Computed values

rhombohedral Sr3La4O9 (R3) by BEEF-vdW -> cell volume per atom 19 Å³ per atom
rhombohedral Na4AgCl5 (R-3m) by r²SCAN -> formation energy per atom -1.8 eV atom⁻¹
tetragonal magnesium indium selenide (I-42m), biaxial ε_∥ = -0.8%, (110) plane by HISS -> lowest ω_opt(Γ) (< 0 if imaginary) 69.15 1/cm
Li4AgCl5 (R3m), +2% uniaxial strain along [1-100] by PBEsol -> ΔE vs. the undeformed cell 0.458 meV/atom, σ (uniaxial, tension positive) 0.354 GPa
Mg3Hf3NiPd5 (Cmm2) by PBEsol -> near-Fermi-level density of states (DOS, window half-width ≈ 0.4 eV) 0.588 states/eV per atom
D022 VNi3 (I4/mmm) by HSEsol -> computed band-gap energy 0.0 eV
rhombohedral Cd2Mg5O7 (R3m) by vdW-DF-cx -> reciprocal of the direction-averaged inverse hole effective mass 0.914 mₑ
rhombohedral Ti2NiAl3 (R-3m) by PET-OMat-S (machine-learned potential) -> single-crystal elastic constant C44 88.63 GPa, Poisson's ratio (Hill) 0.218, longitudinal wave speed c_L in a polycrystal 7.492 km/s, polycrystalline transverse sound velocity 4.501 km/s, Debye temperature (elastic) 601.5 K
trigonal In5GaP4As2 (P3m1) by PET-MAD-S 1.6 (machine-learned potential) (remark: without LO-TO splitting) -> highest optical phonon frequency at Γ 354 1/cm
Pd3LiAg2O6 (P2/m) by r²SCAN -> formation energy per atom -0.6 eV atom⁻¹
Hg3MgSe4 (R3m) by PBEsol -> incompressibility 50 GPa
hexagonal Ti4InSnC2 (P-6m2) by r²SCAN -> crystal density 6.237 g/cm3, average nearest-neighbour interatomic distance 2.343 Å, cell parameter a 3.149 Å, lattice parameter c 13.93 Å, mean Sn-site bond distance (CN = 12) 3.053 Å
rhombohedral SrSb2SnO6 (R3), pressure: 4 GPa by PBEsol -> static k value 22
tetragonal Sc3Mn2Zn (P4/mmm) by HSE06 (remark: doubtful) -> lowest ω_opt(Γ) (< 0 if imaginary) 107.7 1/cm
hexagonal BaRh3Al2 (P6/mmm), fixed BaRh3Sn2 cell by r²SCAN -> isotropically averaged Drude plasma energy 4.721 eV, unscreened plasma energy in the basal plane 3.186 eV, c-axis unscreened plasma energy 6.824 eV, orientationally averaged ρλ figure of merit 14.49 10⁻¹⁶ Ω m², resistivity–mean free path product in the basal plane 25.27 10⁻¹⁶ Ω m², ρ_0 × λ (∥ c) 7.814 10⁻¹⁶ Ω m²
tetragonal NbPt (P4/mmm) by LDA -> lowest ω_opt(Γ) (< 0 if imaginary) 147.1 1/cm
CsCl-type ruthenium monosilicide (Pm-3m) by r²SCAN -> near-Fermi-level density of states (DOS, window half-width ≈ 0.4 eV) 0.144 states/eV per atom, Voigt–Reuss–Hill shear modulus 125.4 GPa, modulus of elasticity (Hill average) 327.9 GPa, single-crystal elastic constant C11 559.3 GPa, single-crystal elastic constant C12 145.4 GPa, single-crystal elastic constant C44 88.62 GPa
orthorhombic lithium metagermanate (Cmc21), fixed Li2SiO3 cell by mBJ -> computed min. direct gap 6.266 eV; vs expt.: unstrained Li2GeO3 (Cmc21): optical gap = 6.0 eV
cubic BaCaTiSnO6 (F-43m) by rigid-ion Morse (force field) -> cell volume per atom 13 Å³ per atom
rhombohedral Ca2MgSi3 (R-3m) by r²SCAN -> near-Fermi-level density of states (DOS, window half-width ≈ 0.2 eV) 0.276 states/eV per atom, isotropically averaged Drude plasma energy 5.069 eV, unscreened plasma energy in the basal plane 5.977 eV, c-axis unscreened plasma energy 2.370 eV, orientationally averaged ρλ figure of merit 18.50 10⁻¹⁶ Ω m², resistivity–mean free path product in the basal plane 13.65 10⁻¹⁶ Ω m²
orthorhombic ordered Mg0.75Zn0.25O (Pmm2), pressure: 16 GPa by PBEsol -> cell volume per atom 10 Å³ per atom
orthorhombic ordered SrSe0.25Te0.75 (Cmmm) by r²SCAN -> cell volume per atom 36 Å³ per atom
monoclinic ordered Sc0.25Ga0.25Al0.5N (Cm) by AM05 -> m_e* 0.29 mₑ
Cs3Ag2AuCl6 (C2/m) by BEEF-vdW -> formation energy per atom -1.3 eV atom⁻¹